First-principles data

tetragonal YScV2O8 in #119; r²SCAN; volume per atom 12.6 Å³ per atom
orthorhombic ZrSi3CGe3 in #25; mBEEF; volume per atom 19.3 Å³ per atom
InGaPSb in R3m; r²SCAN; volume per atom 27.5 Å³ per atom
Ag2ZnTiS4 in I-4; GGA-PBEsol; volume per atom 21.0 Å³ per atom
monoclinic Pb4CdTe2Se3 in #8; GFN1-xTB (tight binding); volume per atom 27.6 Å³ per atom
scheelite SrWO4 in #88; PET-MAD-S 1.6 (machine-learned potential); volume per atom 14.6 Å³ per atom
BaSrIn2O6 in Fm-3m; SOGGA; volume per atom 14.5 Å³ per atom
cubic Mg2AlTaO6 in #225; r²SCAN; volume per atom 10.8 Å³ per atom
hexagonal TaRuCo in #194; LDA; volume per atom 13.2 Å³ per atom
orthorhombic Sc9Hf2Zr in #71; r²SCAN; volume per atom 23.9 Å³ per atom
monoclinic Ba2MgAl2As4 in #12; r²SCAN; volume per atom 25.8 Å³ per atom
monoclinic Rb3Ag2AuCl6 in #12; BEEF-vdW; volume per atom 44.1 Å³ per atom
hexagonal KICl2 in #194; MACE-MPA-0 (machine-learned potential); volume per atom 43.9 Å³ per atom; vs expt.: KICl2 (P21/c): volume 33.47 Å³/atom (diffraction)
tetragonal Na2ZnSiS4 in #82; GGA-PBEsol; volume per atom 21.7 Å³ per atom
monoclinic SiO2 in #14; r²SCAN+rVV10; volume per atom 13.3 Å³ per atom; vs expt.: SiO2 (P3221): volume 12.56 Å³/atom (diffraction)
rhombohedral Rb4LiI5 in #166; GGA-PBEsol; volume per atom 43.3 Å³ per atom
Al5As4Sb in I-4m2; MS1; volume per atom 24.5 Å³ per atom
MgCdO2 in R-3m, +1% biaxial strain in the (0001) plane; LDA; volume per atom 11.0 Å³ per atom
monoclinic LaAlSeS in #6, -0.8% biaxial strain in the (001) plane; PET-OMAD-S (machine-learned potential); volume per atom 22.9 Å³ per atom
orthorhombic Ru2CuNi in #25; GGA-PBEsol; volume per atom 12.2 Å³ per atom
monoclinic La4Pt4I3Br in #8; rVV10; volume per atom 32.6 Å³ per atom
orthorhombic LiNaNb2S6 in #25; SevenNet-l3i5 (machine-learned potential); volume per atom 27.3 Å³ per atom
orthorhombic Ag4Al3 in #71, -1% biaxial strain in the (001) plane; PET-MAD-S 1.6 (machine-learned potential); volume per atom 16.3 Å³ per atom
wurtzite BP; GGA-PBEsol; volume per atom 11.6 Å³ per atom; vs expt.: BP (F-43m): volume 11.68 Å³/atom (diffraction)